With HSE06, we obtain for La1 N1 O2 Zr1 in I2₁2₁2₁, No. 24 (lattice parameters set to LaTiNO₂ values) a calculated minimum direct energy gap of 3.832 eV. Experiment gives unstrained La1 N1 O2 Zr1 (Pnma) a band gap of 2.8 eV.
Calculations on Mg6 O12 Se1 W1 in R3̄, No. 148 with HSE06@PBE yield a calculated minimum direct energy gap of 4.792 eV.
With PBE, we obtain for Hf1 O6 Si2 in C222, No. 21 (at a pressure of 3 GPa) a calculated minimum direct energy gap of 5.277 eV.
Calculations on Mg2ZrO4 in Imma with HSE06@PBE yield a calculated minimum direct energy gap of 5.907 eV.
Calculations on lanthanum(III) fluoride in Pnma, No. 62 (+1% [100] uniaxial strain) with HSE06+D3(BJ)-ATM yield a calculated minimum direct energy gap of 9.591 eV. Experimentally, unstrained LaF3 (P-3c1) has a band gap of 9.7 eV.
Calculations on Ba2 Nb1 O6 Sc1 in P4/mmm, No. 123 with mBJ yield a calculated minimum direct energy gap of 1.554 eV.
Calculations on ditantalum pentoxide in Cmmm, No. 65 (+1.2% (010) biaxial strain) with PBE0@PBE yield a calculated minimum direct energy gap of 5.030 eV. In experiments on unstrained Ta2O5 (Amm2), the band gap is 4.0 eV (powder, diffuse reflectance).
Calculations on titanium(IV) oxide in Pnma, No. 62 with PBEsol0 yield a calculated minimum direct energy gap of 5.391 eV. In experiments on TiO2 (anatase, I41/amd), the smallest direct gap is 3.5 eV.